tetragonal Sn2MgSe3 [P4/nmm] was studied in DFT-PBEsol (remark: doubtful: the gap is so narrow that the bands may be crossed or inverted), where its calculated band gap E_g equals 0.04 eV. rhombohedral Mg2HfGeO6 [R3] was studied in RPBE, where its calculated band gap E_g equals 4.49 eV. Within HSE06@PBE, α-sodium hydroxide (external pressure of 6 GPa) is found to have a calculated band gap E_g of 5.61 eV. orthorhombic titanium orthosilicate [Cmmm] was studied in GW (G0W0 from PBEsol), where its calculated band gap E_g equals 2.85 eV. An atomically thin sheet of thallium iodide (biaxial strain ε_∥ = +1.5%) was studied in PBE0@PBE, where its calculated band gap E_g equals 4.22 eV. orthorhombic ordered Sn0.75Si0.25O2 [Pmmm] was studied in HSE06@PBE, where its calculated band gap E_g equals 2.95 eV. tetragonal Be3CaO4 [I-42m] was studied in DFT-PBE, where its calculated band gap E_g equals 4.88 eV. trigonal ordered AlP0.5As0.5 [P3m1] ((0001) plane strained biaxially by +3.6%) was studied in HSE06@PBE, where its calculated band gap E_g equals 1.93 eV. Within HSE06@PBE, orthorhombic Ba3HfZr2O9 [Cmmm] ((001) plane strained biaxially by -3%) is found to have a calculated band gap E_g of 5.10 eV. Within DFT (LDA), h-TiAl2 (under uniaxial strain of +2% in the [010] direction) is found to have a calculated band gap E_g of 0.00 eV. SnGe2S3 [Cm] was studied in DFT-PBEsol (remark: doubtful: it relaxed to a cell whose proportions differ from the given one's by over 8%), where its calculated band gap E_g equals 0.26 eV. trigonal Bi7AsSe4 [P3m1] was studied in revPBE+D3(BJ), where its calculated band gap E_g equals 0.00 eV. Within DFT-PBEsol, monoclinic BaLa2ZrO6 [P21/c] ([010] axis strained by -3%, remaining dimensions unchanged) is found to have a calculated band gap E_g of 2.44 eV. hexagonal Y2NF2Br [P-6m2] was studied in HSE06@PBE, where its calculated band gap E_g equals 4.07 eV. Within HSE06@PBE, tetragonal lead tin fluoride is found to have a calculated band gap E_g of 4.24 eV. As measured, PbSnF4 (fluorite, Fm-3m) has a band gap of 3.5 eV (quenched to room temperature). orthorhombic ordered AlP0.25As0.75 [Pmm2] ((001) plane strained biaxially by -1.6%) was studied in DFT-PBEsol, where its calculated band gap E_g equals 1.05 eV. tetragonal ordered AlP0.75As0.25 [P-4m2] was studied in GW (G0W0 from PBEsol), where its calculated band gap E_g equals 2.08 eV. monoclinic MgZn2O3 [Cm] (under uniaxial strain of +1% in the [010] direction) was studied in DFT-PBE, where its calculated band gap E_g equals 1.40 eV. In experiments on MgZn2O3 (alloy, P63mc), the band gap is 3.99 eV (film, optical transmission). tetragonal sodium alanate [I41/a] ((001) plane strained biaxially by -4.5%) was studied in GW (G0W0 from PBE), where its calculated band gap E_g equals 6.78 eV. Within DFT-PBE, hexagonal Ba3SrH6N2Se12 [P-6] is found to have a calculated band gap E_g of 0.18 eV. Within GW (G0W0 from PBE), tetragonal lutetium tantalate [P-4m2] (external pressure of 1.5 GPa) (remark: doubtful: the step to a band edge, which was taken from another method's bands, may not hold here) is found to have a calculated band gap E_g of 2.25 eV. Within SCAN, TaMoS2Te2 [P3m1] is found to have a calculated band gap E_g of 0.00 eV. A sheet of Ti2Sn2S7Se (+1.6% uniaxial strain along a shortest lattice vector) was studied in DFT-PBEsol, where its calculated band gap E_g equals 0.00 eV. orthorhombic niobium pentoxide [Pbam] (under uniaxial strain of +1% in the [010] direction) was studied in DFT-HSE06, where its calculated band gap E_g equals 4.02 eV. In the lab, unstrained Nb2O5 (amorphous) shows a band gap of 3.4 eV. Within HSE06@PBE, a sheet of GaSe is found to have a calculated band gap E_g of 2.66 eV. monoclinic ordered In0.75Sc0.25N [Pm] was studied in DFT-PBEsol, where its calculated band gap E_g equals 0.72 eV. Within DFT-PBE, cubic Si3C5 [P-43m] is found to have a calculated band gap E_g of 1.65 eV. Within GW (G0W0 from PBE), trigonal MgZnSeTe [P3m1] is found to have a calculated band gap E_g of 2.70 eV. Within TPSS, TiFe6Si6 [Cmmm] (remark: doubtful) is found to have a calculated band gap E_g of 0.00 eV. Within DFT-HSE06, trigonal ordered In0.5Al0.5Sb [P3m1] is found to have a calculated band gap E_g of 1.02 eV. trigonal YSc5N6 [P-3m1] was studied in revTPSS, where its calculated band gap E_g equals 0.00 eV. Within PBEsol+U, an atomically thin sheet of chromium sulfide bromide (uniaxial strain ε_yy = +1.2%, y in-plane and ⊥ shortest lattice vector) is found to have a calculated band gap E_g of 0.45 eV.